First-principles data

When ZrS3 (Cmcm) is calculated with rev-vdW-DF2, the hole mass (harmonic mean over directions) is 1.150 m_e. When ZrS3 (P21/m) is measured, the hole mass is 0.49 m_e (along a, nano-ARPES). When Na2Li2MgZnTe4 (Cm) is calculated with r²SCAN+rVV10, the hole mass (harmonic mean over directions) is 0.569 m_e. We ran r2SCAN meta-GGA on PbInYCl<sub>6</sub> (P312) and found that its hole mass (harmonic mean over directions) is 1.922 m_e. We ran DFT (PBEsol) on SnZrLi<sub>8</sub>O<sub>8</sub> (Amm2) (remark: doubtful) and found that its hole mass (harmonic mean over directions) is 5.654 m_e. When RbKS5 (Cm) (on the lattice of RbKSe5) is calculated with DFT (PBEsol), the hole mass (harmonic mean over directions) is 0.918 m_e. We ran r2SCAN meta-GGA on CaSrSi<sub>4</sub>O<sub>10</sub> (P1) (remark: doubtful) and found that its hole mass (harmonic mean over directions) is 2.537 m_e. When InAlN2 (Pca21) (on the lattice of GaAlN2) is calculated with DFT (PBEsol), the hole mass (harmonic mean over directions) is 0.675 m_e. We ran DFT (PBEsol) on Zn<sub>2</sub>Hg<sub>3</sub>S<sub>5</sub> (I-4m2) (+0.5% uniaxial strain along [001]) (remark: doubtful: the gap is so narrow that the bands may be inverted) and found that its hole mass (harmonic mean over directions) is 0.085 m_e. When Ga2BN3 (Imm2) (at 7.5 GPa) is calculated with DFT (PBEsol), the hole mass (harmonic mean over directions) is 0.507 m_e. When K2SrZn2S4 (C2/m) is calculated with DFT (PBEsol), the hole mass (harmonic mean over directions) is 0.874 m_e, the shear modulus (Hill average) is 14.47 GPa, the Young's modulus (Hill average) is 36.39 GPa, the Poisson's ratio (Hill average) is 0.257 and the longitudinal speed of sound in a polycrystal is 3.742 km/s. When C<sub>8</sub>H<sub>2</sub>Cl<sub>4</sub>O<sub>4</sub> (C2/m) (at 6 GPa) is calculated with rVV10, the hole mass (harmonic mean over directions) is 2.461 m_e. When RbBr (R3m) is calculated with DFT-LDA, the hole mass (harmonic mean over directions) is 1.152 m_e. We ran HSE06+D3 on C4H4O2 (P21) (remark: doubtful) and found that its hole mass (harmonic mean over directions) is 2.632 m_e. When 2H-ScCuO2 (P63/mmc) (-0.75% uniaxial strain along [0001]) is calculated with GLLB-SC (remark: doubtful), the hole mass (harmonic mean over directions) is 5.010 m_e. We ran AM05 on K2Li2HfTe4 (C2/m) (remark: doubtful) and found that its hole mass (harmonic mean over directions) is 0.343 m_e. We ran rev-vdW-DF2 on C8H6N2O2Se4 (P-1) (+0.8% biaxial strain in the (100) plane) and found that its hole mass (harmonic mean over directions) is 0.491 m_e.